First-principles data

With LDA, we obtain for B2 CoSi (keeping the CoAl lattice) a K0 of 174 GPa. Experimentally, unstrained CoSi (P213) has a bulk modulus of 207 GPa.

With LDA, we obtain for fcc Ag (remark: doubtful) a density of states within about 0.2 eV of the Fermi energy of 0.257 states/eV per atom.

With PBE+U, we obtain for Pb3Ti2SnO9 (Pm) (-1% biaxial strain in the (001) plane) (remark: doubtful) an average electron effective mass of 0.45 m_e.

With PBE+D3(BJ), we obtain for tetragonal GeS2 (I-42d) an a of 5.431 angstrom, a cell parameter along the c axis of 9.321 angstrom, a density of 3.304 g/cm^3, an average nearest-neighbor distance of 2.244 angstrom and a shortest Ge nearest-neighbor distance of 2.244 angstrom. When it is measured, a = 5.48, c = 9.14 Å (II). When GeS2 (orthorhombic, Fdd2) is measured, the density is 3.01 g/cm³ (298 K).